r2SCAN+D3(BJ) run on Janus SnSSe (P3m1), sheet, 3 layers (remark: doubtful) finished: E_vac − E_CBM = 5.7 eV
DFT-PBE run on YInAlN₃ (P3m1, No. 156), Zn on the Al site, 1/9 substitution (remark: doubtful) finished: net spin magnetisation per cell = 0.405 Bohr magnetons, max. atomic spin moment ms = 0.032 Bohr magnetons
DFT-PBE run on Ge₃C, (11-20) film, thickness: approx. 7 Å finished: E_vac − E_CBM = 4.3 eV
PET-MAD-S 1.6+D3(BJ) (machine-learned potential) run on In₃P₂Sb (Imm2, No. 44) finished: volume per atom = 28 A^3/atom
DFT-PBEsol run on NaSb (P21/c), (001) surface, 16.4 Å film finished: E_vac − E_CBM = 2.7 eV
DFT (LDA) run on GaAl2N3, (010) film, about 14 Å thick ({110} on the underlying cubic axes), with Y for the outermost Al finished: E_vac − E_CBM = 2.1 eV
HSE06@PBE run on Ga₂Al₃P₄As (Cm, No. 8), (010)-oriented surface, 7.8 Å thick film finished: calculated bandgap = 2.0 eV
DFT-PBEsol run on TiCoSi (Pnma), (010) surface, 7.3 Å film finished: mean nearest-neighbour (NN) spacing = 2.321 angstrom, vertical distance between the film's topmost and bottommost nuclei = 5.935 angstrom, shortest interatomic distance = 2.236 angstrom
DFT-PBEsol run on Al₄AsP₃ (P-43m, No. 215), neutral As on the P site, 32 atoms per supercell, pure elements as reference finished: defect formation energy = 0.3 eV
MS2 run on α-quartz GeO2 (P3221) finished: calculated bandgap = 3.8 eV [experiment: band gap = 6.6 eV (hexagonal, quartz type)]
DFT (LDA) run on MnZnCl4, sheet finished: magnetic moment per atom = 0.8 μB per atom
DFT-PBEsol run on Ti₂NbN₃ (Immm, No. 71) finished: near-Fermi-level density of states (DOS, window half-width ≈ 0.2 eV) = 0.403 states/eV per atom
r2SCAN+rVV10 run on NbWSSe₃ (P3m1, No. 156), neutral Se on the S site, 24 atoms per supercell, pure elements as reference (remark: doubtful: it includes the strain energy of another functional's geometry) finished: defect formation energy = 0.5 eV
DFT-PBEsol run on B1 silver chloride, (110)-oriented surface, 9.6 Å thick film finished: calculated bandgap = 0.8 eV [experiment: bulk AgCl (Fm-3m): band gap = 3.2 eV (indirect)]
DFT (r2SCAN) run on KF (Fm-3m), (001) surface, 10.8 Å film (remark: doubtful: it includes the strain energy of another functional's geometry) finished: surface energy γ = 0.2 J/m^2
HSE06@PBE run on monoclinic GaAlO3 (C2/m), (100) surface, 11.7 Å film finished: calculated lowest direct band-gap energy E_dir = 4.961 eV [experiment: GaAlO3 (alloy, R-3c): band gap = 6.45 eV (film, XPS energy-loss onset)]
AM05 run on ScZn2Te3H (P-6m2), (11-20) surface, 9.7 Å film finished: E_vac − E_CBM = 4.1 eV
GLLB-SC run on WSeTe (P-3m1, No. 164), sheet, 1-layer-thick film finished: calculated lowest direct band-gap energy E_dir = 1.950 eV
PET-OMAD-S+D3(BJ) (machine-learned potential) run on Cd₂AsI (P3m1, No. 156) finished: Voigt–Reuss–Hill shear modulus = 8.53 GPa, E_VRH = 23.50 GPa, elastic constant C11 = 69.82 GPa, elastic constant C12 = 42.09 GPa, elastic constant C13 = 9.78 GPa, elastic constant C33 = 44.55 GPa
BLYP run on NbSi₃C₄ (P3m1, No. 156), P on the C site (site 2 of 4), 1/16 substitution (remark: doubtful: it includes the strain energy of another functional's geometry) finished: substitution energy E_sub = 0.9 eV
PET-OMat-S (machine-learned potential) run on TiPt₃Si₄ (Pm, No. 6), Zn on the Si site (site 2 of 4), 1/16 substitution finished: substitution energy E_sub = 0.4 eV
DFT-PBEsol run on KTlO (C2/m, No. 12) finished: direction-averaged optical dielectric constant = 5.183, mean long-wavelength refractive index = 2.277
DFT (LDA) run on CsMgCl₃ (cesium magnesium chloride) (P6₃/mmc, No. 194), (10-10)-oriented surface, 12.5 Å thick film finished: E_vac − E_CBM = 0.7 eV
DFT-PBEsol run on cubic aluminum phosphide finished: volume per atom = 20 A^3/atom